When ordered Si0.5Sn0.5 [P-3m1] (-1% uniaxial strain along [11-20]) is calculated with PBE0 (remark: doubtful), the computed Eg (direct) is 1.536 eV.
When Ag3AuIn8 [P422] is calculated with PBEsol, the volume is 21.8 Å³ per atom.
When Y4Ge3 [I-43d] (at 1.5 GPa) is calculated with r²SCAN, the lattice parameter a is 8.787 Å, the mass per unit volume is 5.615 g/cm³, the mean nearest-neighbour (NN) spacing is 2.879 Å and the Ge-site bond length averaged over the 4 nearest neighbours is 2.879 Å.
We ran PET-OMat-S (machine-learned potential) on Zn5Ir6Al [Immm] and found that its isotropic shear modulus μ (Hill approximation) is 86.45 GPa, its isotropic Young's modulus in the Voigt–Reuss–Hill (VRH) scheme is 227.5 GPa, its Hill-averaged Poisson ratio is 0.316, its vL (polycrystal) is 4.634 km s⁻¹, its polycrystalline transverse sound velocity is 2.404 km s⁻¹ and its Debye temperature ΘD from the average sound velocity is 332.8 K.
When Ta4Ru [I4/m] is calculated with PET-OMat-S (machine-learned potential), the E_f is -0.22 eV atom⁻¹.
When RuCo2IrRh2Al6 [Pmm2] is calculated with PET-OMat-S (machine-learned potential), the volume is 12.9 Å³ per atom.
We ran sX-LDA on KTlCdSnSe4 [I222] and found that its computed E_gap is 2.39 eV.
When Co2Ga2Ge [P-3m1] is calculated with PET-OMat-S (machine-learned potential) (remark: without LO-TO splitting), the highest Γ-point phonon frequency is 278 cm⁻¹.
We ran HSE06+D3(BJ) on C32H34N2O2S2 [P-1] (at 1.5 GPa) (remark: doubtful: the cell isn't fully relaxed) and found that its computed Eg (direct) is 1.634 eV and its hole effective mass (harmonic mean over directions) is 7.446 m_e.
We ran r²SCAN on LaY2In3Se6 [C2/m] (C2/m order with 67% unlike pairs) and found that its volume is 29.7 Å³ per atom.
When Sr2LuFeO6 [Fm-3m] (+1% biaxial strain in the (001) plane) is calculated with r²SCAN (remark: not the ground state), the mass per unit volume is 6.477 g/cm³, the mean nearest-neighbour (NN) spacing is 2.078 Å, the minimum distance from Lu to its nearest neighbors is 2.132 Å, the maximum distance from Lu to its first-shell neighbors is 2.158 Å and the out-of-plane strain ε⊥ for the (001) orientation is -0.540 %.
We ran LDA on rutile vanadium dioxide (+1.5% shear strain between [001] and [100]) and found that its near-Fermi-level density of states (DOS, window half-width ≈ 0.2 eV) is 0.533 states/eV per atom, its spin polarization around the Fermi energy is 83.55 % and its maximum site-projected spin moment is 1.117 μB.
When NbPt3S3Se5 [P3m1] is calculated with vdW-DF3-opt2, the near-Fermi-level density of states (DOS, window half-width ≈ 0.4 eV) is 0.318 states/eV per atom.
We ran BLYP on NiIn2O4 spinel (spins ferromagnetic) (remark: doubtful: it includes the strain energy of another functional's geometry) and found that its E_f is -1.19 eV atom⁻¹.
We ran PBEsol on AgCu3Al6 [P3m1] and found that its bulk modulus B0 is 107 GPa.
We ran r2SCAN+rVV10 on Ba3Ta2CrO9 [P-3m1] (+1% uniaxial strain along [0001]) and found that its volume is 13.2 Å³ per atom.
When ordered CsRbCuP0.5As0.5 [Pm] is calculated with PET-OMat-S (machine-learned potential) (remark: without LO-TO splitting), the highest Γ-point phonon frequency is 323 cm⁻¹.
When SrAg2Sn2 [P4/nmm] is calculated with HSEsol (remark: doubtful), the near-Fermi-level density of states (DOS, window half-width ≈ 0.2 eV) is 0.426 states/eV per atom.
We ran r2SCAN+rVV10 on CuSc4MnSe8 [R3m] and found that its net magnetization is 0.29 μ_B/atom.
When Ni3Ag2Cu2 [C2/m] is calculated with EAM (force field), the isotropic shear modulus μ (Hill approximation) is 21.98 GPa, the isotropic Young's modulus in the Voigt–Reuss–Hill (VRH) scheme is 61.97 GPa, the Hill-averaged Poisson ratio is 0.410, the vL (polycrystal) is 3.960 km s⁻¹, the polycrystalline transverse sound velocity is 1.547 km s⁻¹ and the Debye temperature ΘD from the average sound velocity is 219.8 K.
When HfGeSi2O8 [P3] is calculated with r²SCAN, the mass per unit volume is 3.238 g/cm³, the mean nearest-neighbour (NN) spacing is 1.650 Å, the lattice parameter a is 5.280 Å, the cell length c is 9.247 Å and the Hf-site bond length averaged over the 4 nearest neighbours is 1.927 Å.
We ran rev-vdW-DF2 on ZrS3 [P21/m] (-0.75% uniaxial strain along [001]) and found that its volume is 20.6 Å³ per atom.
We ran PBEsol on SbAlB2P4 [P3m1] and found that its E_f is -0.04 eV atom⁻¹.
We ran rev-vdW-DF2 on ScFeO3 [P4mm] and found that its maximum site-projected spin moment is 3.658 μB and its median optical transition energy E_med is 4.269 eV. In experiments on ScFeO3 (R3c), the ordered moment is 3.71 μB (for Fe, roughly, at 5 K).
When CdPb4S5 [I4/mmm] is calculated with LDA, the E_f is -0.60 eV atom⁻¹.
When C6H9BF3NO [P21/c] is calculated with optPBE-vdW (remark: doubtful: the cell isn't fully relaxed), the volume is 9.2 Å³ per atom. Measurements on C6H9BF3NO (P21/c) find a volume of 9.22 Å³/atom (98 K, diffraction).
When CsAcS2 [P63/mmc] is calculated with PBEsol, the isotropic shear modulus μ (Hill approximation) is 19.01 GPa, the isotropic Young's modulus in the Voigt–Reuss–Hill (VRH) scheme is 48.67 GPa, the elastic tensor component C11 is 67.26 GPa, the elastic tensor component C12 is 26.43 GPa and the elastic tensor component C13 is 22.15 GPa.
We ran PET-OMat-S (machine-learned potential) on Ta2W3Ti2 [R-3m] and found that its softest optical mode frequency at q = 0 (negative if unstable) is 87.21 cm⁻¹.
We ran HSE06 on Lu2C2N4O [C2/c] (-1.5% biaxial strain in the (001) plane) and found that its maximum distance from N to its first-shell neighbors is 1.226 Å and its out-of-plane strain ε⊥ for the (001) orientation is 0.979 %.
We ran r²SCAN on TiCoNiAl [P42/mmc] (remark: doubtful: it includes the strain energy of another functional's geometry) and found that its energy relative to the F-43m ordering is 154.3 meV atom⁻¹.
When MoCoGaC [P-6m2] is calculated with PBEsol, the Debye temperature ΘD from the average sound velocity is 498.8 K.
We ran HSE06 on Y4LuSb5 [I4/m] (remark: doubtful: it includes the strain energy of another functional's geometry) and found that its E_f is -1.36 eV atom⁻¹.